Calculated properties

With r²SCAN, we obtain for Cd4Zn2Se2Te3S in P1 a volume per atom of 28.9 Å^3/atom. With N12, we obtain for Ni3Sn-type Ni₃In (+1.5% (112̄0) biaxial strain) a volume per atom of 12.7 Å^3/atom. With HSE, we obtain for Na₂SnGeBr₆ in R3 (remark: doubtful: the cell's symmetry or starting geometry may have kept it from a lower structure) a volume per atom of 31.6 Å^3/atom. As measured, CaZn2P2 (P-3m1) has a volume of 19.31 Å³/atom (diffraction). With PET-MAD-S 1.6 (machine-learned potential), we obtain for CaZn2P2 in P-3m1 a volume per atom of 19.0 Å^3/atom. When Ca (Fm-3m) is measured, the volume is 43.93 Å³/atom (298 K, diffraction). With DFT-LDA, we obtain for hcp Ca in P6₃/mmc a volume per atom of 38.3 Å^3/atom. Calculations on CoNiGa2 in P4/mmm with SevenNet-0 (machine-learned potential) yield a volume per atom of 12.1 Å^3/atom. Calculations on PbMg₃SeTe₃ in P3m1 with DFT-LDA yield a volume per atom of 33.6 Å^3/atom. With r²SCAN, we obtain for Ti₃In in I4/mmm (uniaxially strained by +2% along [001]) a volume per atom of 18.1 Å^3/atom. With HSE, we obtain for MgPt₂Ga in I4/mmm a volume per atom of 14.9 Å^3/atom. Measurements on Cu (Fm-3m) find a volume of 11.81 Å³/atom (diffraction). Calculations on 4H-Cu with DFT-LDA yield a volume per atom of 10.9 Å^3/atom. In the lab, CdTe (F-43m) at ambient pressure shows a volume of 34.01 Å³/atom (diffraction). With GGA-PBEsol, we obtain for zinc-blende CdTe in F-43m (at 3 GPa) a volume per atom of 32.2 Å^3/atom. Calculations on ScRh₂NiB in P4/mmm (+1.5% (110) biaxial strain) with MACE-MPA-0 (machine-learned potential) yield a volume per atom of 13.5 Å^3/atom. Calculations on SnSi₇ in P4̄m2 with r²SCAN yield a volume per atom of 21.7 Å^3/atom. Calculations on Hf₂CrIn in P4/mmm (uniaxially strained by +0.8% along [100]) with HSE03+SOC yield a volume per atom of 19.2 Å^3/atom. With PET-OMAD-S (machine-learned potential), we obtain for Mg5ZnO6 in P-6m2 (-1% biaxial strain in the (11-20) plane) a volume per atom of 11.1 Å^3/atom. With r2SCAN+SOC, we obtain for CsBiN in C2/m (+2% (010) biaxial strain) a volume per atom of 38.6 Å^3/atom.